Computed values

Hf3 N6 Nb2 in P4/mmm, no. 123 was studied in DFT-r2SCAN, where its volume equals 11.9 Å3/atom.
PaPtGe in Pnma was studied in DFT-r2SCAN, where its volume equals 19.8 Å3/atom.
Be2 N2 Zn1 in Imm2, no. 44 was studied in DFT-r2SCAN, where its net magnetic moment μ equals 0.00 μB/atom.
Cu2 F6 Ti1 in P3̄1m, no. 162 was studied in r²SCAN+U, where its formation energy per atom equals -2.51 eV per atom.
Cr1 Li1 Mo2 O8 in C2/m, no. 12 (element: Li) was studied in PBEsol+U+V (each end's U and V by linear response), where its average potential vs. Li metal for complete Li removal, calculated with PBEsol+U+V equals 5.23 V.
Within DFT-r2SCAN, B1 F4 I1 Mg1 in C2/c, no. 15 is found to have a volume of 17.0 Å3/atom.
F1 Se1 Tl3 in P2₁/m, no. 11 was studied in DFT-r2SCAN, where its net magnetic moment μ equals 0.00 μB/atom.
Within G0W0@r²SCAN, B2 Ga1 Li1 O5 in Pna2₁, no. 33 is found to have a calculated difference between the direct and fundamental G0W0 band gaps without excitonic effects of 0.02 eV.
Within r²SCAN+D4, PaXeF9 in P1 is found to have a mass per unit volume of 5.31 g/cm3.
Ho1 Pt1 Sb1 in F4̄3m, no. 216 was studied in DFT-r2SCAN, where its formation energy per atom equals -1.38 eV per atom.
Ba2 Cd1 Hg1 O4 in P4/mmm, no. 123 was studied in DFT-r2SCAN, where its calculated band gap E_g equals 0.00 eV.
Within r²SCAN+rVV10, Au2 Hg1 Si1 Te4 in I4̄, no. 82 is found to have a net magnetic moment μ of 0.00 μB/atom.
F9 Pd2 Pt1 Rb3 in P3̄m1, no. 164 was studied in r²SCAN linear response, Monte Carlo, where its linear-response Néel temperature T_N equals 796 K.
Within DFT-PBE, Be2 Os2 Ru1 V3 in C2, no. 5 is found to have a formation energy per atom of -0.30 eV per atom.
Within DFT-r2SCAN, Al2 Ni2 O5 in C2/m, no. 12 is found to have a largest atom-resolved magnetic moment of 1.57 μB, a μ_0M of 0.00 T and an energy change from FM to the most stable non-FM ordering of -114 meV per magnetic atom.
Within r²SCAN+U, K3 O12 U4 in P4/nmm, no. 129 (remark: the magnetic order is undecided) is found to have a net magnetic moment μ of 0.05 μB/atom.
Cs2CuF6 in I4/mmm was studied in DFT-r2SCAN, where its volume equals 19.8 Å3/atom. As measured, Cs2CuF6 (Fm-3m) has a volume of 19.41 Å³/atom (diffraction).
Cl1 Ir1 Te2 in Pca2₁, no. 29 was studied in r²SCAN with spin-orbit coupling, where its r2SCAN spin splitting at the valence band maximum equals 112 meV, its r²SCAN spin-splitting energy ΔE at the CBM equals 23 meV and its valley splitting at the valence band maximum (r2SCAN) equals 0.000 meV.
Within DFT-r2SCAN, Ba1 Ge1 Mg1 in P4/nmm, no. 129 is found to have a formation energy per atom of -0.64 eV per atom.
Within DFT-PBE, Ir1 Mn1 in P6₃/mmc, no. 194 is found to have a largest atom-resolved magnetic moment of 2.92 μB, a μ_0M of 0.00 T, a magnitude of the spin polarisation P at the Fermi energy of 0.0 % and an energy change from FM to the most stable non-FM ordering of -197 meV per magnetic atom.
Within DFT-r2SCAN, Ba1 Si2 in P4₃32, no. 212 is found to have a volume of 25.5 Å3/atom. As measured, Ba1 Si2 (P-3m1) has a volume of 25.20 Å³/atom (diffraction).
Co1 Mg3 Ni2 in Fd3̄m, no. 227 (double counting: fixed, kelvin: 600) was studied in PBEsol+DMFT at 600 K with a fixed double counting, where its magnetic-ion character at the poorer band edge in DMFT, set to 0 if gapless or if a wide band determines the gap equals 0.0 %.
I in I4/mmm was studied in DFT-PBE, where its mass per unit volume equals 4.37 g/cm3, its signed distance to the hull of all other phases (positive above) equals 99 meV/atom, its E_coh per atom equals 1.21 eV per atom and its D(E_F) equals 0.54 per eV per atom. Measurements on I (Cmce) find a cohesive energy of 1.114 eV per atom (standard enthalpy of atomisation). Measurements on I2 (Cmce) find a density of 4.9 g/cm³ (293 K, from specific gravity).
Br1 Lu2 O4 Sc1 in Cmcm, no. 63 was studied in DFT-PBE, where its formation energy per atom equals -3.25 eV per atom.